First-principles data

crystal & symmetry & system & method & remark & result & lab value \\
\hline
ZrPtGe & Pnma & - & r2SCAN+D4 & - & mean atomic volume 17 A^3/atom & volume 16.91 Å³/atom (295 K, diffraction) \\
Co$_2$IrO$_4$ & Imma & - & r2SCAN+U & - & mean atomic volume 11 A^3/atom & - \\
tetragonal Mo$_2$N & - & - & DFT-r2SCAN & - & mean atomic volume 12 A^3/atom & volume 11.76 Å³/atom (diffraction) \\
Sr2FeRuO6 & P1 & (11-2) surface & DFT-r2SCAN & may be polar & surface formation energy 1.3 J/m² & - \\
Fe$_3$Ni$_2$Cu$_3$ & P4/mmm & - & DFT-r2SCAN & - & theoretical density 8.66 g cm⁻³; formation energy with respect to competing phases 38 meV atom⁻¹; atomisation energy per atom 4.39 eV atom⁻¹; D(E$_F$) 0.54 per eV per atom & - \\
V$_2$MoO$_7$ & P2$_1$ & - & r2SCAN+U+rVV10 & - & mean atomic volume 10 A^3/atom & - \\
YZrAsS$_5$ & P2$_1$ & - & r2SCAN+rVV10 & - & ΔH$_f$ -1.4 eV atom⁻¹ & - \\
HfCO$_4$ & P1 & - & r2SCAN+rVV10 & - & ΔH$_f$ -2.6 eV atom⁻¹ & - \\
Zn$_3$In$_2$O$_4$ & P-3m1 & no spin & DFT-r2SCAN & - & mean atomic volume 14 A^3/atom & - \\
CuFeO$_2$ & Pc & - & r2SCAN+U & - & spin-spiral energy gain over the lowest collinear state 11.6 meV per magnetic atom; spin rotation per unit length along the spiral propagation direction 381 ° per nm; spin-spiral period 9 Å; canting angle from collinear alignment of the spin spiral's closest spins that rotate relative to each other 76 degrees & - \\
MnV2O5 & C2/c & - & r2SCAN+U & - & calculated energy gap 1.1 eV & - \\
NaAsN$_2$ & I-42d & - & DFT-r2SCAN & - & shear modulus μ 60 GPa; Young's modulus 150 GPa & - \\
CoC & R-3m & - & r2SCAN+rVV10 & - & mean atomic volume 10 A^3/atom & - \\
ScOBr & R-3m & - & DFT-HSE06 & - & calculated energy gap 4.0 eV & - \\
Sc$_2$NiCu & Pm-3m & (321) face, no spin & DFT-r2SCAN & - & surface formation energy 1.5 J/m² & - \\
Ru$_3$Ge$_7$ & Im-3m & - & r2SCAN+DMFT at 600 K with a fixed double counting & - & proportion of states on the magnetic ions at the poorer edge of the DMFT band gap, defined as 0 if the gap is absent or set by a broad band 0.00 % & - \\
Fe$_6$In$_7$GaO$_{21}$ & Pm & - & r2SCAN+U & - & B$_0$ 189 GPa & - \\
TiCoPd2 & P4mm & (112) surface & DFT-PBEsol & - & surface formation energy 2.3 J/m² & - \\
Sc$_{48}$AgZn$_7$Ga$_8$C$_{16}$ & Fm-3m & - & DFT-r2SCAN & - & magnetic moment 0.0 Bohr magnetons per atom & - \\
NiWO$_4$ & I4$_1$md & - & r2SCAN+U & - & ΔH$_f$ -1.9 eV atom⁻¹ & NiWO4 (P2/c): formation enthalpy -1127 kJ/mol, or -1.947 eV/atom \\
Fe$_2$O$_3$ & Pc & - & r2SCAN+U & - & theoretical density 4.82 g cm⁻³; formation energy with respect to competing phases 30 meV atom⁻¹ & Fe2O3 (hematite, R-3c): density 5.25 g/cm³ \\
NaTaWN$_4$ & Pnma & - & PET-MAD, harmonic, on a structure that the potential relaxed and DFT didn't & - & lowest Γ-point optical phonon frequency from a machine-learned potential (negative if imaginary) 59 cm-1; maximum phonon frequency at Γ from a machine-learned interatomic potential (no NAC) 965 cm-1; lowest phonon frequency at cell-doubling wavevectors from a machine-learning potential (negative if imaginary) 40 cm-1; most negative phonon frequency (MLIP, 0 if no imaginary modes) 0 cm-1; MLIP maximum phonon frequency 966 cm-1; first moment of the normalised phonon DOS from a machine-learned potential 384 cm-1 & - \\
TaNbGe2As6 & P2/m & - & r2SCAN+rVV10 & - & theoretical density 7.09 g cm⁻³; formation energy with respect to competing phases 80 meV atom⁻¹; atomisation energy per atom 4.46 eV atom⁻¹; D(E$_F$) 0.13 per eV per atom & - \\
Heusler Fe$_2$TiSb & - & - & DFT-r2SCAN & - & mean atomic volume 14 A^3/atom & - \\
Mn$_5$Al$_2$Si$_3$ & Cmmm & - & DFT-r2SCAN & - & largest local moment 2.91 μB; J$_s$ 0.00 T; Fermi-level spin polarization magnitude 0.00 %; energy of the lowest non-ferromagnetic order relative to the ferromagnetic state -38 meV per magnetic atom & - \\
NiSnO$_3$ & R-3 & - & r2SCAN+U & - & shear modulus μ 83 GPa; Young's modulus 216 GPa & - \\
MnBe4Al & P-6m2 & - & the RPA on the volume (on r2SCAN's orbitals) & - & V$_{RPA}$ 9.34 A^3/atom & - \\
Ba2OTe & P4/nmm & - & DFT-r2SCAN & - & theoretical density 5.37 g cm⁻³; atomisation energy per atom 4.78 eV atom⁻¹ & - \\
Co2Be & I4/mcm & (312) surface & DFT-PBEsol & - & surface formation energy 3.0 J/m² & - \\
Ca$_2$TaWO$_6$ & P2$_1$/c & (001) face & DFT-r2SCAN & may be polar & surface formation energy 1.4 J/m² & - \\
Hf$_3$B & Pnma & - & DFT-r2SCAN & - & mean atomic volume 18 A^3/atom & - \\
Sb$_2$Se$_2$S & Pnma & - & r2SCAN+rVV10 & - & magnetic moment 0.0 Bohr magnetons per atom & - \\